crystal  space group  case  functional  remark  result  observed
1T-hafnium(IV) sulfide  P-3m1, trigonal  isolated sheet, 1L  LDA  -  me* 0.40 m_0  -
titanium(IV) oxide  Pnma, orthorhombic  (001) face, 18.0 Å thick layer  PBE  -  ionization potential 6.61 eV  TiO2 (P42/mnm): ionisation energy = 7.36 eV (single crystal, (001) face, photoelectron spectroscopy)
β-diplatinum silicide  -  (10-10) face, 11.2 Å thick layer  vdW-DF2  -  work function Φ 5.13 eV  Pt2Si (I4/mmm): work function = 5.6 eV (approximate mid-value of reported values)
alpha-cristobalite silicon(IV) oxide  P41212, tetragonal  -  LAK  -  volume 14.0 Å³/atom  volume = 14.11 Å³/atom (10 K, diffraction)
MoO3  Pm-3m  -  r2SCAN  -  N(E) within ~0.4 eV of EF 0.136 states/eV per atom  -
titanium(III) bromide  R-3, rhombohedral  Mn-for-Ti substitution, 12.5% Mn doping  LDA  -  net spin magnetic moment per cell 11 μ_B; largest local magnetic moment (spin contribution) 4.177 μ_B  -
Al2AsP  P3m1  Cd substituting for Al (site 5 of 6), 1 in 18  LDA  -  substitutional energy 1.63 eV  -
corundum-type diindium trisulfide  -  (0001) face, 11.6 Å thick layer  HSE06@PBE  -  theoretical direct band gap 1.708 eV  bulk In2S3 (β, tetragonal, spinel type, I41/amd): smallest direct gap = 2.03 eV
Ba3In2O5F2  I4/mmm, tetragonal  Ti-for-In substitution, 1 of 4 replaced  B3LYP  -  theoretical HOMO-LUMO gap 0.000 eV  -
ordered Si0.5Ge0.5O2  Cmmm, orthorhombic  (100) face, 9.2 Å thick layer  optB88-vdW  -  electron affinity χ 5.86 eV  -
Tl6Sb5Bi  P-4m2, tetragonal  Cd-for-Tl substitution (site 2 of 3), 1 of 12 replaced  PBE  -  substitutional energy -0.15 eV  -
CSi5  P3m1  -  PBE  -  volume 17.0 Å³/atom  -
Pb2SnS2Se  P3m1, trigonal  (11-20) face, 8.5 Å thick layer  LDA  doubtful: it includes the strain energy of another functional's geometry  γ_surf 0.39 J/m²  -
BN  P-6m2  sheet, 1 layer  LDA  -  electron affinity χ 1.48 eV  BN (cubic, F-43m): electron affinity = -0.3 eV
GaSb  I-4m2  (100) surface, 8.3 Å film  PET-OMat-S (machine-learned potential)  -  γ_surf 0.29 J/m²  -
rocksalt yttrium monobismuthide  Fm-3m, cubic  (001) face, 15.8 Å thick layer  MACE-MPA-0 (machine-learned potential)  -  γ_surf 0.47 J/m²  -
Ni  Im-3m  -  LDA  doubtful  N(E) within ~0.4 eV of EF 1.768 states/eV per atom; spin polarization near the Fermi level -30.47 %  -
TiVO4  Cmmm  (010) surface, 6.4 Å film  r2SCAN  -  theoretical bandgap energy 0.35 eV  -
Al2NP  R3m, rhombohedral  (11-20) face, 5.2 Å thick layer  PBE  -  electron affinity χ 4.51 eV  -
HfZr2CN2  Imm2, orthorhombic  -  revTPSS  -  N(E) within ~0.4 eV of EF 0.275 states/eV per atom  -
Pt3SeS5  -  isolated sheet  PET-MAD-S 1.6 (machine-learned potential)  doubtful: the cell and its end members may not have kept one structure  alloy formation energy referenced to the corresponding PtSe2 and PtS2 sheets 5.474 meV per atom  -
Rb2AgInBrCl5  I4mm, tetragonal  -  PBEsol  doubtful  direction-averaged hole mass mh (harmonic mean) 0.524 m_0  -
TaVC2  R-3m, rhombohedral  (11-20) face, 4.6 Å thick layer  PBE  -  average nearest-neighbour interatomic distance 2.079 Å; separation of the film's two opposite outermost atomic planes 3.120 Å; minimum distance between any two atoms 1.987 Å  -
PbCdSTe  R3m, rhombohedral  -  PBE  -  unit-cell parameter a 4.271 Å; unit cell dimension c 21.02 Å  -